DFT (PBEsol) gives CrAu4 (I4/m) (spins parallel) a cell volume per atom of 16.5 Å³ per atom.

r2SCAN meta-GGA gives Hf3ZrN2Te2 (P3m1) a cell volume per atom of 17.3 Å³ per atom.

rigid-ion Morse (force field) predicts that TiMnO3-II ((0001) biaxial strain, ε = -2.4%) has a cell volume per atom of 10.4 Å³ per atom. Measurements on unstrained TiMnO3 (R-3) find a volume of 10.89 Å³/atom (diffraction).

DFT (PBEsol) predicts that Mo2In2C (P63/mmc, No. 194) has a cell volume per atom of 16.3 Å³ per atom.

PET-OMAD-S (machine-learned potential) gives ordered Sn0.5Ge0.5Pb2 (Cm, No. 8) a cell volume per atom of 36.9 Å³ per atom.

r2SCAN meta-GGA gives TiMnAg6 (P4/mmm, No. 123) a cell volume per atom of 17.3 Å³ per atom.

PET-MAD-S 1.6 (machine-learned potential) gives ScPd6Ge2 (P-62m, No. 189) a cell volume per atom of 15.4 Å³ per atom.

DFT (PBEsol) gives Y10CdAg (I4/mmm, No. 139) a cell volume per atom of 28.7 Å³ per atom.